Calculated properties

BaMo2O12P3 [R-3c]; r2SCAN+U; energy of formation -2.55 eV per atom
Pb3Sc5 [P63/mcm]; r²SCAN; energy of formation -0.59 eV per atom [lab value: formation enthalpy = -490.4 kJ/mol, or -0.6353 eV/atom (high-temperature direct synthesis calorimetry)]
Bi6TeO12 [R-3]; r2SCAN+rVV10; energy of formation -1.34 eV per atom
Ag2HgSnTe2S2 [C2]; r2SCAN+rVV10; energy of formation -0.20 eV per atom
olivine MgMnO4Si; r2SCAN+rVV10; energy of formation -2.79 eV per atom
LaNi4As2 [P42/mnm]; r²SCAN; energy of formation -0.58 eV per atom
Mn2O7Sm2 [Fd-3m]; r²SCAN; energy of formation -2.87 eV per atom
CaMn4Si4Zr [P4/mmm]; r²SCAN; energy of formation -0.51 eV per atom
MgZnTeSe [R3m]; r2SCAN+rVV10; energy of formation -0.86 eV per atom
La3O2Pb [I4/mmm]; r²SCAN; energy of formation -2.38 eV per atom
cubic CdSe [F-43m]; r2SCAN+rVV10; energy of formation -0.73 eV per atom [lab value: CdSe (P63mc): formation enthalpy = -144.8 kJ/mol]
layered perovskite Nb2O7Sr2 [Cmc21]; r²SCAN; energy of formation -3.20 eV per atom
AuCdRb2 [R3m]; vdW-DF3-opt2; energy of formation -0.19 eV per atom
Ho3O7Os [C2221]; r²SCAN; energy of formation -3.10 eV per atom
GeInO3 [P-31m]; r2SCAN+rVV10; energy of formation -1.70 eV per atom
CaLi4P2 [R-3m]; r²SCAN; energy of formation -0.97 eV per atom